Calculated properties

optPBE-vdW predicts that Sn2ZrS4Se2 (P3m1, #156) has a volume of 25 Å³ per atom.
As measured, unstrained NaYO2 (C2/c) has a volume of 13.62 Å³/atom (diffraction). HSE predicts that sodium yttrium oxide (NaYO2) (P63/mmc, #194) (-2% uniaxial strain along [11-20]) has a volume of 14 Å³ per atom.
When Cd3Zr (P4/mmm) is measured, the volume is 20.99 Å³/atom (diffraction). LDA predicts that Cd3Zr (P4/mmm) has a volume of 20 Å³ per atom.
MS2 predicts that Y3Zn (P4/mmm, #123) has a volume of 28 Å³ per atom.
BEEF-vdW predicts that La2AlTe (Cmcm, #63) has a volume of 32 Å³ per atom.
HSE gives Fr2Li2ZnCuPo4 (C222) a volume of 34 Å³ per atom.
In experiments on unstrained TaCo3 (Pm-3m), the volume is 12.36 Å³/atom (diffraction). r²SCAN predicts that L12 TaCo3 (Pm-3m) (+2.4% biaxial strain in the (111) plane) has a volume of 12 Å³ per atom.
r²SCAN gives BaAgCuSi (R3m, #160) a volume of 23 Å³ per atom.